Task: estimate the DFT-LDA result for a 2D sheet of W3MoS6Se2 [Cm, #8] (N = 2 layers) (remark: doubtful).
Answer: electron affinity 4.70 eV

Task: estimate the GGA-PBE result for In2PAs [P-4m2, #115].
Answer: lattice constant a 4.292 Å, lattice constant c 6.085 Å, density 4.970 g/cm³, mean distance to the nearest neighbour 2.616 Å and mean distance from In to its 4 nearest neighbours 2.631 Å

Q: What does GGA-PBEsol give for the (001) surface of Ag [Fm-3m] (10.4 Å film)?
A: The computed band gap is 0.00 eV.
Experimentally, bulk Ag (Fm-3m) has a band gap of 0 eV (a metal, no gap).

Task: estimate the DFT-LDA result for the (001) surface of FeB-type MnB [Pnma] (6.2 Å film) (remark: doubtful: it includes the strain energy of another functional's geometry).
Answer: surface energy 4.10 J/m2

Task: estimate the GGA-PBE result for the (100) surface of Ni3Sb [Pmmn] (8.6 Å film).
Answer: surface energy 1.16 J/m2

Q: What does GGA-PBEsol give for LaHg2(11-20) surface [P6/mmm, #191] (7.5 Å thin film)?
A: The surface energy is 1.00 J/m2.

Q: What does GGA-PBEsol give for MnFe3Pt5Ni7 [P2, #3]?
A: The density of states within about 0.4 eV of the Fermi level is 0.875 states/eV per atom, the spin polarisation near the Fermi level is -31.83 %, the largest spin moment on one atom is 3.396 μB and the energy of mixing from Fe4Pt5Ni7 and Mn4Pt5Ni7 in the Cmm2 structure is -5.256 meV/atom.

Q: What does HSE give for Sc5InN6 [P-3m1, #164]?
A: The computed widest gap near the Fermi level is 1.370 eV and the computed gap between filled and empty levels is 1.370 eV.

Task: estimate the r²SCAN result for a neutral Bi-on-Sb antisite (site 1 of 3) in a sheet of BiSb3Se6 (20-atom supercell, referenced to the pure elements) (remark: doubtful: it includes the strain energy of another functional's geometry).
Answer: defect formation energy -0.39 eV

Task: estimate the GGA-PBEsol result for Zn at the Ga position (next to 1 As and 3 Sb) in Ga5P2AsSb2 [R3m, #160] (20% Zn doping).
Answer: computed gap between filled and empty levels 0.000 eV

Task: estimate the GGA-PBE result for Fe4Ni3(110) surface [C2/m, #12] (7.9 Å thin film).
Answer: net moment 1.81 μB/atom

Task: estimate the GGA-PBEsol result for In2Ga2PAs3(010) surface [Cm, #8] (10.3 Å thin film).
Answer: surface energy 0.56 J/m2